Calculated properties

Crystal & measured & Theory & Volume [Å³/atom] \\
\hline
rock salt YAs & volume 24.21 Å³/atom (diffraction) & rSCAN & 24.6 \\